First-principles data

La2CoPtGe4 [Amm2], (110) slab, 4.6 Å thin film | HSE06 hybrid DFT (remark: doubtful: it includes the strain energy of another functional's geometry) | surface energy 1.28 J/m²
CoPt3 [Pmmm] | HSE06 hybrid DFT | density of states within about 0.2 eV of the Fermi level 0.615 states/eV per atom | spin polarisation near the Fermi level -29.69 % | largest spin moment on one atom 2.456 μB; vs experimental value: CoPt3 (L1_2 ordered, Pm-3m): ordered moment = 1.64 μB (for Co, bulk, chemically ordered, polarized neutron scattering)
chalcopyrite MgSiAs2 [I-42d] | ωB97X | computed widest gap near the Fermi level 6.017 eV | computed gap between filled and empty levels 6.017 eV; vs experimental value: band gap = 1.83 eV
K4PtP2 [R-3m], Ba-for-K substitution (6-fold site), 1 out of 16 | HSE12s (remark: doubtful: a missing or small moment may come from starting with too little spin, or none) | density of states within about 0.4 eV of the Fermi level 0.604 states/eV per atom
YIrO5 [C2/c], F-for-O substitution (site 1 of 3), 1 out of 20 | DFT-LDA (remark: doubtful: it includes the strain energy of another functional's geometry) | substitution energy -1.29 eV
Hf5Ga2Sb [Fmmm], As-for-Sb substitution, 1 out of 4 | OFR2 (remark: doubtful: it includes the strain energy of another functional's geometry) | substitution energy -0.57 eV
YFe6Ga6 [Immm], neutral antisite Y on the Fe sublattice (site 2 of 2), 26-atom host supercell, chemical potentials taken from the elemental phases | SOGGA (remark: doubtful: it includes the strain energy of another functional's geometry) | formation energy 2.57 eV
CaCo2Si2 [I4/mmm], (100) surface, 11.5 Å film | PBEsol+DMFT | largest lasting moment of a d shell in the paramagnet 0.309 μB | largest instantaneous moment of a d shell 1.368 μB | mass enhancement of the quasiparticles 1.359
cuprite Cu2O, (311) slab, 6.4 Å thin film | HSE06 hybrid DFT | computed smallest direct gap 1.839 eV; vs experimental value: bulk Cu2O (Pn-3m): band gap = 2.0 eV (0 K)
Sc2Te3 [R-3c], (0001) slab, 13.2 Å thin film | HISS+SOC | ionization energy 6.09 eV
CsSnFBr2 [P21/m], (010) slab, 8.7 Å thin film | HSE06 hybrid DFT | mean distance to the nearest neighbour 2.489 Å | distance between the film's outermost nuclei 7.388 Å | shortest distance between two atoms 2.028 Å
thortveitite-type Co2As2O7, (110) slab, 5.0 Å thin film | PET-OMat-S (machine-learned potential) | surface energy 0.48 J/m²
IrRh2Pt [P4/mmm], Au substituting for Rh, 1 in 16 | HSE06 hybrid DFT | density of states within about 0.4 eV of the Fermi level 0.847 states/eV per atom
CuInAl4O8 [F-43m], neutral Cu monovacancy, 56-atom host supercell, chemical potentials taken from the elemental phases | DFT (PBEsol) | formation energy 0.02 eV
Heusler MgNi2In [Fm-3m], (110) slab, 8.6 Å thin film | DFT (PBEsol) | work function 4.30 eV
MgCu2Se2 [R-3m] | vdW-DF-cx (remark: doubtful: it includes the strain energy of another functional's geometry) | formation energy -0.51 eV per atom
BaPd2Al5 [Immm], (010) slab, 11.0 Å thin film | BEEF-vdW (remark: doubtful: it includes the strain energy of another functional's geometry) | surface energy 1.17 J/m²
Ti4Co [I4/m], (100) slab, 14.0 Å thin film | HISS (remark: doubtful: it includes the strain energy of another functional's geometry) | surface energy 2.34 J/m²
BaTiO3 [P21/m], Sc-for-Ba substitution, 1 out of 6 | r2SCAN+D3(BJ)-ATM | net spin moment of the cell 1 μB | largest spin moment on one atom 0.393 μB
CoPt2Al4 [R-3m], (0001) slab, 6.8 Å thin film | DFT (PBEsol) | work function 4.43 eV
Cs2TaBr2I4 [C2/m], (110) slab, 19.3 Å thin film | HSE06 hybrid DFT | work function 3.86 eV
FePdNi6 [P-6m2], neutral Ni monovacancy (site 2 of 2), periodic cell with 24 atoms | HSE06 hybrid DFT | largest spin moment on one atom 3.430 μB
Zr3Nb3Pt2 [R32] | HSE06 hybrid DFT (remark: doubtful: it includes the strain energy of another functional's geometry) | energy of mixing from Nb3Pt and Zr3Pt in the Pm-3n structure -4.570 meV/atom
CoIn6 [P4/mmm], neutral In monovacancy (site 3 of 3), In-rich case, periodic cell with 28 atoms | r2SCAN+rVV10 | formation energy 0.15 eV
Au8In3 [C2/m], Cd-for-In substitution (next to 11 Au and 1 In), 1 out of 9 | HSE06 hybrid DFT | density of states within about 0.4 eV of the Fermi level 0.235 states/eV per atom
HfTa2Rh3Zn6 [Cmm2] | HSE06 hybrid DFT | volume 15.3 Å³ per atom
Rb3NiO2, (100)-oriented film, t ≈ 9 Å, outermost Rb atoms replaced with K | DFT (PBEsol) | work function 1.97 eV
AgCuIn2Te4 [I-42m] | r2SCAN meta-GGA (remark: doubtful: the gap is so narrow that the bands may be inverted) | hole mass (harmonic mean over directions) 0.093 m_e
B2 WMo [Pm-3m], neutral Mo-on-W antisite, 32-atom cell | r2SCAN+SOC | density of states within about 0.4 eV of the Fermi level 0.483 states/eV per atom
V3MnO8 [C2], neutral O monovacancy (site 1 of 4), periodic cell with 24 atoms | DFT (PBEsol) (remark: not the ground state) | mean outward shift of the defect site's first shell of neighbours -0.223 Å | largest shift of a host atom 0.376 Å
rutile-type IrO2, Li-for-Ir substitution, 1 out of 8 | r2SCAN+SOC | density of states within about 0.4 eV of the Fermi level 0.439 states/eV per atom
BaRh2In [R-3m], (10-10) slab, 6.7 Å thin film | r2SCAN+SOC (remark: doubtful: it includes the strain energy of another functional's geometry) | surface energy 1.18 J/m²